Computed values

Calculations on GeSi3C4 in P3m1 (-1.5% biaxial strain in the (0001) plane, other dimensions held) with r2SCAN meta-GGA yield a strain energy per atom of 9.596 meV per atom and a mean biaxial stress (tension positive) of -9.731 GPa.

Calculations on KLi2BN2 in I4/mmm (+0.5% biaxial strain in the (110) plane) with DFT-LDA yield a frequency of the lowest Γ-point optical mode (negative values denote imaginary frequencies) of 94.87 cm^-1 and a direction-averaged optical dielectric constant of 3.632.

With r2SCAN meta-GGA, we obtain for trigonal C2K2Pt in P-3m1 (+2% uniaxial strain parallel to [11-20]) a volume per atom of 23.9 Å³/atom.

Calculations on cubic perovskite potassium nickel trifluoride in Pm-3m with DFT (PBE) yield a volume per atom of 13.3 Å³/atom.

Calculations on LuTlPI in R3m (-3.6% biaxial strain in the (0001) plane) with PBE+D3 yield a calculated min. direct gap of 2.371 eV.

With DFT-LDA, we obtain for Ge3Si3N8 in R3 (-0.8% biaxial strain in the (0001) plane) (remark: doubtful) an orientationally averaged effective hole mass (harmonic average) of 1.271 m_e.

Calculations on a two-dimensional (2D) nanosheet of tungsten ditelluride with revPBE (remark: without LO-TO splitting) yield a maximum zone-center phonon frequency (no LO-TO splitting) of 235 cm^-1.

With DFT (PBEsol), we obtain for orthorhombic CoMn2Ni in Pmmm a net spin moment of 0.00 μB/atom.

Calculations on cubic PtSiV6 in Pm-3 (biaxially strained by -2.25% in the (001) plane) with PET-OMat-S (machine-learned potential) yield a volume per atom of 13.0 Å³/atom.

Calculations on rhombohedral GeO6SnZn2 in R3 with MACE-MPA-0 (machine-learned potential) yield a volume per atom of 10.8 Å³/atom.

Calculations on a two-dimensional (2D) nanosheet of Br3IMg2 with rev-vdW-DF2 yield an orientationally averaged effective hole mass (harmonic average) of 0.572 m_e.

With DFT (PBE), we obtain for orthorhombic Nb3S8Ta in Cmmm (remark: doubtful: it includes the strain energy of another functional's geometry) a ΔH_f of -0.88 eV atom⁻¹.

Experiment gives In0.25Ga0.75N (alloy, wurtzite, P63mc) a band gap of 2.71 eV (film, spectroscopic ellipsometry). Calculations on InGa3N4 in P3m1 (-3% uniaxial strain along [0001], other dimensions held) with HSE06@PBE yield a calculated min. direct gap of 2.121 eV.

With DFT (PBE), we obtain for tetragonal AlBi2O6Ti in P4/mmm a volume per atom of 11.8 Å³/atom.

Experimentally, unstrained MgO (periclase, cubic, Fm-3m) has a density of 3.6 g/cm³. Calculations on cubic magnesium oxide in Pm-3n (biaxially strained by -3% in the (001) plane) with DFT (PBE) yield a density of 2.354 g/cc, a mean nearest-neighbour distance of 1.954 Å, a shortest center-to-vertex distance in the O coordination polyhedron of 1.947 Å, a longest center-to-vertex distance in the O coordination polyhedron of 1.971 Å and a perpendicular strain ε_⊥ along the (001) normal of 1.743 %.

With DFT (PBE), we obtain for trigonal Cu2InO4Sc in P-31m a ΔH_f of -1.73 eV atom⁻¹.